Ni3P2Cl2 (space group C2/m) / PBE / E_form -0.36 eV/atom
CsKSiF6 (space group F-43m) / PBEsol / E_form -3.15 eV/atom
W3MoTe2Se6 (space group Pm) / PBE+D3(BJ) / E_form -0.40 eV/atom
Rb2KAsClF5 (space group I4mm) / r2SCAN / E_form -2.55 eV/atom
Ga3Al3As3Bi2Sb (space group Cm) / PET-OMat-S (machine-learned potential) / E_form -0.17 eV/atom
SnSi3 (space group P3m1) / PBE (remark: doubtful: it includes the strain energy of another functional's geometry) / E_form 0.16 eV/atom
MgSn3O4 (space group Pmm2), freestanding sheet, 1 layer / MACE-MPA-0+D3(BJ) (machine-learned potential) / E_form -1.58 eV/atom
CoNiCu (space group P3m1) / SevenNet-0 (machine-learned potential) / E_form 0.08 eV/atom
NaInF4 (space group R-3m) / PBE / E_form -2.58 eV/atom
BiSbSTe2, sheet / PBE+D3(BJ) (remark: doubtful: it includes the strain energy of another functional's geometry) / E_form -0.19 eV/atom
AlInSc3N5 (space group Imm2) / PET-OMat-S+D3(BJ) (machine-learned potential) / E_form -1.45 eV/atom
Na2ClF (space group P4/mmm) / PBEsol / E_form -2.25 eV/atom
CoPtSi2 (space group Pmc21) / PBEsol / E_form -0.72 eV/atom
Sn2Ge5Si (space group Pm) / PBEsol / E_form 0.06 eV/atom
Al5AsP2Sb2 (space group P1) / WC (remark: doubtful: it includes the strain energy of another functional's geometry) / E_form -0.36 eV/atom
zinc silicon nitride (space group P3m1) / MACE-MPA-0+D3(BJ) (machine-learned potential) / E_form -0.64 eV/atom
zinc-blende CdSe (space group F-43m) / PBEsol / E_form -0.57 eV/atom; vs observed: CdSe (α (hexagonal), P63mc): formation enthalpy = -136 kJ/mol (298 K)
Al2AsPO8 (space group I-4) / PBEsol / E_form -2.38 eV/atom
palladium ditelluride (space group P-3m1) / MACE-MPA-0 (machine-learned potential) / E_form -0.37 eV/atom; vs observed: formation enthalpy = -75.75 kJ/mol (298.15 K, solution calorimetry)
NiAl5 (space group C2/m) / PBE / E_form -0.15 eV/atom
tetragonal strontium hafnate / LAK (remark: doubtful: it includes the strain energy of another functional's geometry) / E_form -3.77 eV/atom; vs observed: SrHfO3 (Pnma): formation enthalpy = -1784 kJ/mol (298 K, Kubaschewski's thermochemical tables)
Y3ThP8 (space group Pm) / PBEsol / E_form -1.04 eV/atom
GaAl3SbAs3 (space group Pm) / PBEsol / E_form -0.30 eV/atom
Cu3Sn (space group P63/mmc) / PBEsol / E_form -0.02 eV/atom; vs observed: Cu3Sn (phase not stated): formation enthalpy = -8 kcal/mol, or -0.087 eV/atom (298 K)
TiSnSe4 (space group P2/m), freestanding sheet, 1 layer / LDA / E_form -0.62 eV/atom
rock salt titanium nitride (space group Fm-3m) / PBEsol / E_form -2.19 eV/atom; vs observed: formation enthalpy = -338.1 kJ/mol, or -1.752 eV/atom (298 K)
Ir2NiSi6 (space group I4/mmm) / r2SCAN (remark: doubtful: it includes the strain energy of another functional's geometry) / E_form -0.49 eV/atom
Sn3Si5 (space group R3) / SCAN (remark: doubtful: it includes the strain energy of another functional's geometry) / E_form 0.35 eV/atom
NiCuAl2 (space group P4/mmm) / PBE (remark: doubtful: it includes the strain energy of another functional's geometry) / E_form -0.44 eV/atom
CsLiS (space group P63/mmc) / PET-OMAD-S (machine-learned potential) / E_form -1.17 eV/atom
CaLa3Sn2 (space group P-3m1) / r2SCAN / E_form -0.68 eV/atom
SnGeSb4Se8, freestanding sheet / PBEsol / E_form -0.27 eV/atom